Computed values

Q: What does HSE06 give for grattarolaite (Fe3O3(PO4))?
A: The largest site-resolved magnetic moment is 3.89 Bohr magnetons, the magnetization is 0.00 T and the energy advantage of parallel spin alignment over the best alternative arrangement is -160 meV per magnetic atom.
As measured, it has an ordered moment of 4.14 μB (for Fe, at 4.5 K, by neutron diffraction, on a powder).

Q: What does HSE06 give for ScGaO3 [C2/m]?
A: The volume is 11.8 Å³/atom.

Task: estimate the r2SCAN+rVV10 result for MnSn3Ge8Te12 [Cm] (remark: the magnetic order is undecided).
Answer: magnetization M 0.00 μ_B/atom

Q: What does r2SCAN give for 10H-zinc(II) sulfide?
A: The density ρ is 4.13 g/cm3, the ΔE vs. competing phases is -599 meV per atom and the cohesion energy is 3.19 eV atom⁻¹.
Measurements on ZnS (phase not stated) find a density of 4.079 g/cm³ (300 K) and a cohesive energy of 3.16 eV per atom.

Task: estimate the r2SCAN result for the (1 0 2) face of AgMg2GaSe4 [I-42m].
Answer: E_vac − E_VBM 5.85 eV

Q: What does r2SCAN give for Mn3Ir [P63/mmc]?
A: The compression modulus is 136 GPa.

Q: What does r2SCAN give for AgSi29N40 [Pm]?
A: The density ρ is 3.33 g/cm3 and the cohesion energy is 5.84 eV atom⁻¹.

Q: What does r2SCAN+rVV10 give for CsYCdSe3 [Cmcm]?
A: The density ρ is 5.09 g/cm3, the ΔE vs. competing phases is -7 meV per atom and the cohesion energy is 4.04 eV atom⁻¹.
In the lab, it shows a density of 5.114 g/cm³ (orthorhombic, 153 K, calculated from X-ray cell).

Task: estimate the r2SCAN result for Na6In5SnSb6 [P31m].
Answer: magnetization M 0.00 μ_B/atom

Q: What does r2SCAN give for HfMn2 [P63/mmc]?
A: The crystal elongation from the Wulff construction is 1.12, the flatness of the equilibrium crystal shape is 1, the fraction of the Wulff shape covered by the predominant {hkl} family is 43 %, the mean specific surface energy of the Wulff polyhedron is 2.162 J m⁻², the ΔE_f (5 nm particle) is 0.073 eV atom⁻¹ and the degree of sphericity of the equilibrium crystal habit is 0.97.

Q: What does Boltzmann equation in r2SCAN+rVV10 give for Ni2InSbO6 [R3] (temperature: 300) (remark: without scattering by spins)?
A: The mean κ_lat at T = 300 K obtained by solving the phonon Boltzmann equation with r2SCAN force constants is 14.18 W/(m K), the lattice thermal conductivity along the least conductive direction at 300 K (BTE, r2SCAN) is 14.17 W/(m K) and the max-to-min anisotropy ratio of the phonon thermal conductivity at 300 K from r²SCAN BTE calculations is 1.00.

Q: What does r2SCAN give for ErCoSn [Pnma]?
A: The root-mean-square Fermi speed ⟨v_F²⟩^(1/2) is 1.90 10⁵ m/s, the plasma energy along the a direction is 1.42 eV, the plasma energy along the b direction is 1.60 eV and the ω_p,c is 1.56 eV.

Task: estimate the r2SCAN result for YbB12 (ytterbium dodecaboride) [Fm-3m].
Answer: density ρ 4.84 g/cm3, ΔE vs. competing phases 33 meV per atom, cohesion energy 6.10 eV atom⁻¹ and N(E_F) 0.26 per eV per atom
As measured, YbB12 (Fm-3m) has a density of 4.825 g/cm³ (X-ray density).

Task: estimate the r2SCAN result for Al2CS [R-3m].
Answer: density ρ 2.56 g/cm3, ΔE vs. competing phases -31 meV per atom and cohesion energy 5.16 eV atom⁻¹

Q: What does RPBE give for LaIr4In6 [P-6m2] (slab: large) (remark: +0.30 eV and +0.45 eV on other faces)?
A: The DFT-RPBE ΔΔE_ads(N − O) is 0.854 eV.

Q: What does the study of doping limits (r2SCAN, against HSE06's band edges) give for half-Heusler LiMgSb [F-43m]?
A: The n-type pinning energy below the CBM is 0.13 eV and the p-type dopability limit above the valence band edge is 0.12 eV.